Computed values

Calculations on zircon-type yttrium orthoarsenate in I4₁/amd, tetragonal (r2SCAN-optimized structure) with evGW0 yield a calculated direct band gap of 7.56 eV.
Calculations on tetragonal barium molybdate(VI) with PBE+U yield a calculated direct band gap of 4.05 eV. When BaMoO4 (I41/a) is measured, the optical gap is 4.43 eV (at an unstated temperature, by optical absorption, on a single crystal).
With LC-ωPBE, we obtain for osmium diantimonide in Pnnm, orthorhombic (r2SCAN-optimized structure) a calculated direct band gap of 5.65 eV.
Calculations on Cs4Ge(P2Se6)2 in Pca21 (on the r2SCAN+rVV10 structure) with mTASK yield a calculated direct band gap of 2.20 eV.
Calculations on vacancy-ordered double perovskite cesium hexabromostannate(IV) with HSE06, corrected for spin-orbit coupling yield a calculated direct band gap of 2.60 eV.
With r2SCAN0, we obtain for CdSiP2 in I-42d (on the r2SCAN structure) a calculated direct band gap of 2.80 eV. Experiment gives CdSiP2 (I-42d) a smallest direct gap of 2.75 eV (chalcopyrite, 300 K, electroreflectance).
Calculations on strontium magnesium tetrafluoride in P2₁, monoclinic (r2SCAN-optimized structure) with PBE0 yield a calculated direct band gap of 9.86 eV.
With r2SCANh, we obtain for spinel nickel(II) chromite in Fd-3m, cubic a calculated direct band gap of 2.88 eV. In the lab, it shows an optical gap of 1.8 eV (spinel, ceramic, 298 K, UV-Vis absorption).